Lu2Ni3ZnSi4 [Ibam] was studied in GGA-PBE, where its cell volume per atom equals 15 Å3/atom.

HgMnO₃ [Pnma, no. 62] was studied in r²SCAN+U, where its D_calc equals 9.40 g/cm3 and its E_compound − E_competing phases equals 138 meV per atom.

Within r²SCAN, Li₄InF₇ [F-43m, no. 216] is found to have a formation energy from the elements of -3.0 eV atom⁻¹.

CaMgNi4 [F-43m] was studied in GGA-PBE, where its magnetization M equals 0.0 μB per atom.

Within r²SCAN, La₃Yb₃Sb₄ [P4/nmm, no. 129] is found to have a formation energy from the elements of -1.2 eV atom⁻¹.

Within r²SCAN, ThNiAl₂Si [I4mm, no. 107] is found to have a D_calc of 7.00 g/cm3, an E_compound − E_competing phases of -31 meV per atom, an atomisation energy per atom of 5.20 eV atom⁻¹ and a D(E_F) of 0.40 per eV per atom.

Within GGA-PBE, PtSnS [P2₁3, no. 198] is found to have a cell volume per atom of 20 Å3/atom.

Rb₂CuP₃S₉ [P1, no. 1] was studied in r²SCAN, on the structure from HSEsol, of the electrons alone, at long wavelengths, where its refractive index from the r2SCAN meta-GGA equals 1.889 and its birefringence calculated with r²SCAN equals 0.191.

Within HSE, Cs2YGaBr6 [Fm-3m] is found to have a calculated smallest valence-to-conduction band separation at the same k-point of 3.79 eV.

Within r²SCAN, GdWB₂ [Pmmn, no. 59] is found to have a bulk modulus K of 116 GPa.

Within r²SCAN+U, CsCoFeO4 [I-4] is found to have a calculated smallest valence-to-conduction band separation at the same k-point of 1.81 eV.

Within r²SCAN+U, BiMn₇O₁₂ [Cm, no. 8] is found to have a largest site-resolved magnetic moment of 3.47 Bohr magnetons, a saturation magnetic polarisation J_s of 1.55 T, a magnitude of the spin polarization at the Fermi level of 100 % and an energetic preference for ferromagnetism over the lowest-lying alternative ordering of 18 meV per magnetic atom.

Within GGA-PBE, BaEuAuAs [F-43m] is found to have a cell volume per atom of 29 Å3/atom.

CsSbO₂ [C2/c, no. 15] was studied in HSE, where its calculated band-gap energy equals 3.4 eV.

K₂ZnPb [Cmcm, no. 63] was studied in r²SCAN+rVV10, where its formation energy from the elements equals -0.2 eV atom⁻¹.

Within r²SCAN+rVV10, LiGdCuBr5 [I-4] is found to have a formation energy from the elements of -1.5 eV atom⁻¹.

VWCl6 [R-3] was studied in r²SCAN+U, where its magnetization M equals 0.6 μB per atom.

Within r²SCAN+U+rVV10, Ag₂CuV₂F₁₄ [P2₁, no. 4] is found to have a cell volume per atom of 13 Å3/atom.

Within r²SCAN, PbCrO₃ [Fd-3m, no. 227] is found to have a calculated band-gap energy of 0.0 eV.

Within r²SCAN, Rb₂HfF₆ [P-3m1, no. 164] is found to have a formation energy from the elements of -3.7 eV atom⁻¹.

Within r²SCAN, KCuFe₂Se₄ [P2/c, no. 13] is found to have a magnetization M of 0.0 μB per atom.

Within r²SCAN+rVV10, T-La₂CuO₄ [I4/mmm, no. 139] is found to have a D_calc of 7.21 g/cm3, an E_compound − E_competing phases of 19 meV per atom and an atomisation energy per atom of 6.32 eV atom⁻¹. Measurements on La2CuO4 (Cmce) find a density of 7.03 g/cm³ (single crystal, annealed in N2).

Within r²SCAN+U, MnO [Cmc2₁, no. 36] is found to have a formation energy from the elements of -2.0 eV atom⁻¹. Experimentally, MnO (Fm-3m) has a formation enthalpy of -385.2 kJ/mol (powder, tabulated thermochemical value).

Within HSEsol, Cs₂SiS₃ [C2/m, no. 12] is found to have a magnetization M of 0.0 μB per atom.